{"formula": "LuTaO4", "sg": "P-4m2", "xc": "PBE", "remark": "doubtful", "E_f [eV per atom]": -3.01}
{"formula": "SrPbF4", "sg": "R-3m", "case": "+2% biaxial strain in the (0001) plane, other dimensions held", "xc": "MACE-MPA-0 (machine-learned potential)", "strain energy E_s [meV atom⁻¹]": 5.979, "avg. in-plane stress (+ = tension) [GPa]": 2.600}
{"formula": "rhombohedral AlGaN₂", "sg": "R-3m", "case": "under biaxial strain of +1% in the (0001) plane", "xc": "PBEsol", "computed E_g [eV]": 2.13}
{"formula": "hexagonal Ge₃Si₃N₈", "sg": "P-6", "xc": "PBE", "computed E_g [eV]": 3.29}
{"formula": "wurtzite BN", "xc": "GFN1-xTB (tight binding)", "remark": "without LO-TO splitting", "highest Γ-point phonon frequency [cm⁻¹]": 1034, "experimental value": "BN (hexagonal, AA' stacking, P63/mmc): highest zone-centre phonon = 1366 cm⁻¹ (Raman spectroscopy)"}
{"formula": "orthorhombic TiHfPb₂O₆", "sg": "Pmm2", "case": "under biaxial strain of -1% in the (001) plane", "xc": "PBEsol", "a-axis length [Å]": 3.973, "unit-cell parameter b [Å]": 7.851, "c [Å]": 4.281, "ρ [g/cm³]": 9.162, "average nearest-neighbour interatomic distance [Å]": 2.030, "shortest O nearest-neighbour distance [Å]": 1.760}
{"formula": "hexagonal GaAs", "sg": "P6₃mc", "case": "at the lattice parameters of InAs", "xc": "PBEsol", "computed E_g [eV]": 0.00, "experimental value": "unstrained GaAs (F-43m): band gap = 1.43 eV (bulk)"}
{"formula": "orthorhombic Sn₂Cu₂AuAg₃", "sg": "Amm2", "case": "under biaxial strain of -2.25% in the (001) plane", "xc": "rSCAN", "average DOS within approximately ±0.2 eV of the Fermi level [states/eV per atom]": 0.251, "avg. in-plane stress (+ = tension) [GPa]": -2.316}
{"formula": "orthorhombic HfSiO₄", "sg": "Cmmm", "case": "at the lattice parameters of GeSiO₄", "xc": "GW (G0W0 from PBE)", "computed lowest direct bandgap [eV]": 3.953}
{"formula": "monoclinic Pb₂GeSi₅", "sg": "Cm", "xc": "PET-OMat-S (machine-learned potential)", "remark": "without LO-TO splitting", "highest Γ-point phonon frequency [cm⁻¹]": 417}
{"formula": "Ag2LaNdO4", "sg": "I-4m2", "xc": "MACE-MPA-0 (machine-learned potential)", "volume per atom [A^3/atom]": 16.6}
{"formula": "MgPt3N3F3", "sg": "Pm", "case": "-2% biaxial strain in the (001) plane", "xc": "PET-MAD-S 1.6 (machine-learned potential)", "strain energy E_s [meV atom⁻¹]": 13.11, "avg. in-plane stress (+ = tension) [GPa]": -7.735}
{"formula": "β-Mg3As2", "sg": "P-3m1", "xc": "PBEsol", "a-axis length [Å]": 4.262, "c [Å]": 6.679, "ρ [g/cm³]": 3.521, "average nearest-neighbour interatomic distance [Å]": 2.665, "shortest Mg nearest-neighbour distance [Å]": 2.607, "first-shell Mg bond distance (max.) [Å]": 2.897, "experimental value": "a = 4.264, c = 6.738 Å (La2O3 type); Mg3As2 (Mn2O3 type, Ia-3): density = 3.148 g/cm³"}
{"formula": "HfTiSiGeO8", "sg": "I-4m2", "case": "on the lattice of HfZrSiGeO8", "xc": "PBE", "computed lowest direct bandgap [eV]": 2.534}
{"formula": "LaYSc2O6", "sg": "Pm", "case": "at 4.5 GPa", "xc": "PBE", "volume per atom [A^3/atom]": 13.3}
{"formula": "SnPbCl₄", "case": "two-dimensional (2D) nanosheet, +1% uniaxial strain along the shortest lattice vector", "xc": "PBEsol", "computed E_g [eV]": 2.28}
{"formula": "rhombohedral GeSi₄", "sg": "R3m", "case": "under biaxial strain of +2% in the (10-10) plane", "xc": "PET-OMAD-S (machine-learned potential)", "strain energy E_s [meV atom⁻¹]": 8.586, "avg. in-plane stress (+ = tension) [GPa]": 3.271}
{"formula": "orthorhombic PbGe₇", "sg": "Amm2", "xc": "PBE", "bulk elastic modulus [GPa]": 52}
{"formula": "ScInGa2O6", "sg": "R3", "xc": "LDA", "E_f [eV per atom]": -2.55}
{"formula": "Cu", "xc": "PBE", "average DOS within approximately ±0.2 eV of the Fermi level [states/eV per atom]": 0.306, "average v_F [10⁵ m/s]": 10.79, "elastic constant C11 [GPa]": 179.1, "elastic constant C12 [GPa]": 124.2, "experimental value": "C11 = 168.4 GPa (single crystal, 300 K), C12 = 121 GPa (single crystal, 300 K)"}
{"formula": "Hf₃S₂Se₂Te₂", "case": "two-dimensional (2D) nanosheet, biaxially strained in plane by -0.5%", "xc": "PBEsol", "strain energy E_s [meV atom⁻¹]": 0.560, "mean in-plane 2D stress (positive = tensile) [N/m]": -0.374}
{"formula": "hexagonal MoWO₄", "sg": "P-6m2", "xc": "LDA", "electron effective mass [m_0]": 0.61}
{"formula": "trigonal Bi₂GaIn", "sg": "P3m1", "xc": "PBEsol", "average DOS within approximately ±0.2 eV of the Fermi level [states/eV per atom]": 0.100}
{"formula": "MoO3", "sg": "Cmcm", "xc": "rev-vdW-DF2", "volume per atom [A^3/atom]": 12.7, "experimental value": "MoO3 (Pnma): volume = 12.68 Å³/atom (diffraction)"}